Simulation summary

- triclinic C4H6Cl10Ge4 (space group P-1): PET-MAD-S 1.6+D3(BJ) (machine-learned potential) modulus of rigidity (Hill average) 4.93 GPa, VRH Young's modulus 12.55 GPa, ν_H 0.274
- CuCo5 (space group Cmmm): PET-OMat-S (machine-learned potential) modulus of rigidity (Hill average) 83.26 GPa, VRH Young's modulus 216.4 GPa, ν_H 0.300, polycrystalline longitudinal sound velocity 5.687 km s⁻¹, polycrystalline transverse sound velocity 3.041 km s⁻¹, Debye temperature from elastic constants 454.6 K
- InGa2Al3Sb6 (space group R3): PBEsol modulus of rigidity (Hill average) 27.37 GPa, VRH Young's modulus 69.67 GPa, elastic stiffness coefficient c11 91.75 GPa, elastic stiffness coefficient c12 35.17 GPa, elastic stiffness coefficient c13 24.95 GPa
- monoclinic Ba2Sc2O5 (space group P21/c): SevenNet-l3i5 (machine-learned potential) modulus of rigidity (Hill average) 14.23 GPa, VRH Young's modulus 39.54 GPa, ν_H 0.389, polycrystalline longitudinal sound velocity 4.637 km s⁻¹, polycrystalline transverse sound velocity 1.977 km s⁻¹, Debye temperature from elastic constants 235.6 K
- antifluorite dilithium sulfide: PBEsol modulus of rigidity (Hill average) 33.68 GPa, VRH Young's modulus 79.93 GPa, elastic stiffness coefficient c11 86.13 GPa, elastic stiffness coefficient c12 20.71 GPa, elastic stiffness coefficient c44 34.34 GPa
- tetragonal ordered In0.2Ga0.4Al0.4P (space group I-4m2): GFN1-xTB (tight binding) modulus of rigidity (Hill average) 35.67 GPa, VRH Young's modulus 91.73 GPa, elastic stiffness coefficient c11 124.7 GPa, elastic stiffness coefficient c12 33.28 GPa, elastic stiffness coefficient c13 55.96 GPa, elastic stiffness coefficient c33 102.3 GPa
- monoclinic Hf2TiTaO8 (space group C2/m): PET-OMat-S (machine-learned potential) modulus of rigidity (Hill average) 96.98 GPa, VRH Young's modulus 251.9 GPa, ν_H 0.299, polycrystalline longitudinal sound velocity 6.441 km s⁻¹, polycrystalline transverse sound velocity 3.451 km s⁻¹, Debye temperature from elastic constants 499.4 K
- tetragonal niobium(III) nitride (space group I41md): PBEsol modulus of rigidity (Hill average) 250.0 GPa, VRH Young's modulus 602.1 GPa, elastic stiffness coefficient c11 733.2 GPa, elastic stiffness coefficient c12 158.4 GPa, elastic stiffness coefficient c13 154.6 GPa [experimental value: NbN (hexagonal epsilon-NbN, P63/mmc): shear modulus 200.5 GPa (ceramic, 300 K, ultrasonic interferometry); NbN (phase not stated): Young's modulus 493 GPa]
- rhombohedral ZnSnSe3 (space group R-3): PBEsol modulus of rigidity (Hill average) 14.18 GPa, VRH Young's modulus 37.07 GPa, elastic stiffness coefficient c11 107.5 GPa, elastic stiffness coefficient c12 41.94 GPa, elastic stiffness coefficient c13 13.78 GPa
- rhombohedral ScBi2FeO6 (space group R-3): MACE-MPA-0 (machine-learned potential) modulus of rigidity (Hill average) 51.53 GPa, VRH Young's modulus 131.3 GPa, elastic stiffness coefficient c11 221.2 GPa, elastic stiffness coefficient c12 108.2 GPa, elastic stiffness coefficient c13 35.92 GPa, elastic stiffness coefficient c33 129.3 GPa
- tetragonal silver thioaluminate (space group P42/m): PET-MAD-S 1.6 (machine-learned potential) modulus of rigidity (Hill average) 6.17 GPa, VRH Young's modulus 15.34 GPa, elastic stiffness coefficient c11 17.10 GPa, elastic stiffness coefficient c12 -0.35 GPa, elastic stiffness coefficient c13 3.93 GPa, elastic stiffness coefficient c33 57.37 GPa
- trigonal Mg4Ta2O9 (space group P3): SevenNet-l3i5 (machine-learned potential) modulus of rigidity (Hill average) 40.28 GPa, VRH Young's modulus 103.0 GPa, relative energy taking the P-3c1 atomic ordering with 50% unlike-species pairs as zero 262.6 meV atom⁻¹, ν_H 0.279, polycrystalline longitudinal sound velocity 4.742 km s⁻¹, polycrystalline transverse sound velocity 2.625 km s⁻¹
- Cd7S3Te4 (space group R3m): SevenNet-0 (machine-learned potential) modulus of rigidity (Hill average) 11.00 GPa, VRH Young's modulus 30.12 GPa, elastic stiffness coefficient c11 54.27 GPa, elastic stiffness coefficient c12 30.05 GPa, elastic stiffness coefficient c13 28.24 GPa, elastic stiffness coefficient c33 64.21 GPa
- HgZn5S5Se (space group P3m1): Stillinger-Weber (force field) modulus of rigidity (Hill average) 27.50 GPa, VRH Young's modulus 74.25 GPa, elastic stiffness coefficient c11 119.0 GPa, elastic stiffness coefficient c12 62.28 GPa, elastic stiffness coefficient c13 62.38 GPa, elastic stiffness coefficient c33 131.3 GPa
- Ca3Al3Si2NbO14 (space group P321): MACE-MPA-0 (machine-learned potential) modulus of rigidity (Hill average) 41.86 GPa, VRH Young's modulus 110.4 GPa, elastic stiffness coefficient c11 142.0 GPa, elastic stiffness coefficient c12 67.38 GPa, elastic stiffness coefficient c13 73.28 GPa, elastic stiffness coefficient c33 220.4 GPa
- orthorhombic NiAg (space group Pmma): EAM (force field) modulus of rigidity (Hill average) 30.36 GPa, VRH Young's modulus 84.24 GPa, ν_H 0.387, polycrystalline longitudinal sound velocity 4.166 km s⁻¹, polycrystalline transverse sound velocity 1.787 km s⁻¹, Debye temperature from elastic constants 246.3 K
- NiP2 (space group Pa-3), on the lattice of PtP2: PET-MAD-S 1.6 (machine-learned potential) modulus of rigidity (Hill average) 65.78 GPa, VRH Young's modulus 142.7 GPa, elastic stiffness coefficient c11 174.8 GPa, elastic stiffness coefficient c12 -1.43 GPa, elastic stiffness coefficient c44 54.00 GPa, ν_H 0.085
- Ga3AlBAs5 (space group R3m): GFN1-xTB (tight binding) modulus of rigidity (Hill average) 30.64 GPa, VRH Young's modulus 80.34 GPa, elastic stiffness coefficient c11 112.9 GPa, elastic stiffness coefficient c12 55.79 GPa, elastic stiffness coefficient c13 40.29 GPa, elastic stiffness coefficient c33 139.8 GPa
- trigonal ordered Ga1.5Al1.5P2N (space group P3m1): PBEsol modulus of rigidity (Hill average) 52.86 GPa, VRH Young's modulus 135.5 GPa, elastic stiffness coefficient c11 174.3 GPa, elastic stiffness coefficient c12 67.81 GPa, elastic stiffness coefficient c13 55.17 GPa, elastic stiffness coefficient c33 229.4 GPa
- CsBe4As2P (space group C2/m): SevenNet-0 (machine-learned potential) modulus of rigidity (Hill average) 20.15 GPa, VRH Young's modulus 52.06 GPa, elastic stiffness coefficient c11 69.03 GPa, elastic stiffness coefficient c12 29.56 GPa, elastic stiffness coefficient c13 23.08 GPa, elastic stiffness coefficient c33 86.39 GPa
- monoclinic Ni6Ag2SnPb11 (space group Pm): MACE-MPA-0 (machine-learned potential) modulus of rigidity (Hill average) 22.41 GPa, VRH Young's modulus 59.54 GPa, ν_H 0.328, polycrystalline longitudinal sound velocity 2.881 km s⁻¹, polycrystalline transverse sound velocity 1.457 km s⁻¹, Debye temperature from elastic constants 170.2 K
- rhombohedral BeZn6S7 (space group R3m): PET-OMat-S (machine-learned potential) modulus of rigidity (Hill average) 35.43 GPa, VRH Young's modulus 91.19 GPa, elastic stiffness coefficient c11 122.9 GPa, elastic stiffness coefficient c12 47.11 GPa, elastic stiffness coefficient c13 40.03 GPa, elastic stiffness coefficient c33 142.5 GPa
- monoclinic Cs2Rh2NiS4 (space group Cm): PET-OMat-S (machine-learned potential) modulus of rigidity (Hill average) 5.73 GPa, VRH Young's modulus 15.85 GPa, highest zone-center phonon frequency of the computed cell 376.8 cm-1, energy difference ΔE with respect to the Fmmm ordered configuration 1.412 meV atom⁻¹, ν_H 0.383, polycrystalline longitudinal sound velocity 2.552 km s⁻¹
- ilmenite lithium metaniobate: PBEsol modulus of rigidity (Hill average) 39.92 GPa, VRH Young's modulus 104.1 GPa, elastic stiffness coefficient c11 219.8 GPa, elastic stiffness coefficient c12 108.1 GPa, elastic stiffness coefficient c13 20.87 GPa [experimental value: LiNbO3 (R3c): shear modulus 68 GPa, Young's modulus 170 GPa]